Computed values

Within HSE06 hybrid DFT, Rb2PBr5(1 0 0) surface (No. 107) (11.6 Å thin film) is found to have a calculated lowest direct bandgap of 3.125 eV.

Sn3GeSSe7 (Cm) was studied in HSE06+D3, where its calculated lowest direct bandgap equals 1.309 eV.

Experimentally, bulk Bi2O3 (β, tetragonal, P-421c) has a band gap of 2.58 eV. Bi2O3(0 1 0) surface (No. 60) (5.2 Å thin film) was studied in DFT-LDA, where its calculated lowest direct bandgap equals 2.816 eV.

As measured, WSSe (alloy, P63/mmc) has an optical gap of 1.77 eV (1 layer, micro-photoluminescence peak). Within r²SCAN+D3(BJ), WSSe (No. 51) is found to have a calculated lowest direct bandgap of 1.490 eV.